Computed values

Calculations on AlTi3Sn7SbO16 (C2/m, no. 12) with r²SCAN yield a cell volume per atom of 15 A^3/atom. With r²SCAN, we obtain for La5NSe4 (P-1, no. 2) a cell volume per atom of 26 A^3/atom. With r²SCAN, we obtain for Sc2AlN (P6_3/mmc, no. 194) a cell volume per atom of 16 A^3/atom. With r²SCAN, we obtain for FeNi7N (P1, no. 1) a cell volume per atom of 10 A^3/atom. With r²SCAN, we obtain for HfGeTe (P4/nmm, no. 129) a cell volume per atom of 21 A^3/atom. Experimentally, it has a volume of 21.22 Å³/atom (diffraction). Calculations on Ni12Si3Sb (Im-3m) with GGA-PBEsol yield a cell volume per atom of 11 A^3/atom. With r²SCAN, we obtain for Be2In3Al2Si2N9 (P1, no. 1) (non-spin-polarized) a cell volume per atom of 11 A^3/atom. With r²SCAN+rVV10, we obtain for SbTe2 (C2/m, no. 12) a cell volume per atom of 33 A^3/atom. With r²SCAN, we obtain for Mo2N3 (P6_3/mcm, no. 193) a cell volume per atom of 10 A^3/atom. With r²SCAN, we obtain for Ni8AuSn4Te8 (P63/mmc) a cell volume per atom of 21 A^3/atom. Calculations on Mg2CuSi (P6_3/mmc, no. 194) with optB88-vdW yield a cell volume per atom of 18 A^3/atom. Calculations on TcAs23Te24Se23Br (P1, no. 1) with r²SCAN+rVV10 yield a cell volume per atom of 29 A^3/atom. Calculations on ZnGe2I6 (P-3m1, no. 164) with r²SCAN+rVV10 yield a cell volume per atom of 34 A^3/atom. Calculations on fergusonite lanthanum niobate (C2/c, no. 15) with GGA-PBEsol yield a cell volume per atom of 14 A^3/atom. Experiment gives it a volume of 13.95 Å³/atom (diffraction). Calculations on HfTi2AlN (Cmcm, no. 63) with r²SCAN yield a cell volume per atom of 15 A^3/atom. Calculations on BaCu2SnSe4 (Ama2) with r²SCAN+rVV10 yield a cell volume per atom of 26 A^3/atom. As measured, BaCu2SnSe4 (Ama2) has a volume of 26.37 Å³/atom (298 K, diffraction). With r²SCAN, we obtain for Ca11CdO12 (P4/mmm, no. 123) a cell volume per atom of 14 A^3/atom. With r²SCAN, we obtain for nickel monoboride (I4_1/amd, no. 141) a cell volume per atom of 8 A^3/atom. Experiment gives NiB (Cmcm) a volume of 8.02 Å³/atom (diffraction). Calculations on uranium nitride (R-3m, no. 166) with r²SCAN yield a cell volume per atom of 15 A^3/atom. Experiment gives UN (Fm-3m) a volume of 14.62 Å³/atom (diffraction). Calculations on K4Na2(O2)3 (Pbca, no. 61) with HSE06+D3 yield a cell volume per atom of 16 A^3/atom. With r²SCAN, we obtain for CoIrAl2 (Fm-3m, no. 225) a cell volume per atom of 13 A^3/atom. With r²SCAN+rVV10, we obtain for RaTa2Se4 (Pbcm, no. 57) a cell volume per atom of 25 A^3/atom. Calculations on InSiSe3 (R-3, no. 148) with r²SCAN+rVV10 yield a cell volume per atom of 25 A^3/atom. With r²SCAN, we obtain for TmCuO2 (P6_3/mmc, no. 194) a cell volume per atom of 15 A^3/atom. Calculations on Y6Pt7Cu (R-3, no. 148) with r²SCAN yield a cell volume per atom of 20 A^3/atom. With HSEsol, we obtain for In3SbO7 (P-1, no. 2) a cell volume per atom of 12 A^3/atom. Calculations on TaNb2Pb (P4/nmm, no. 129) with r²SCAN+rVV10 yield a cell volume per atom of 21 A^3/atom. With r²SCAN, we obtain for Ga6SbIO14F2 (C2/m, no. 12) a cell volume per atom of 10 A^3/atom. With r²SCAN, we obtain for La3BiMgO4 (I4mm) a cell volume per atom of 19 A^3/atom. With r²SCAN, we obtain for Li4FeNb3O12 (R3, no. 146) a cell volume per atom of 10 A^3/atom. Calculations on bismuth tungstate (Pca2_1, no. 29) with r²SCAN yield a cell volume per atom of 14 A^3/atom. As measured, it has a volume of 13.53 Å³/atom (296 K, diffraction). With r²SCAN+rVV10, we obtain for In4Al3N7 (P3, no. 143) a cell volume per atom of 13 A^3/atom.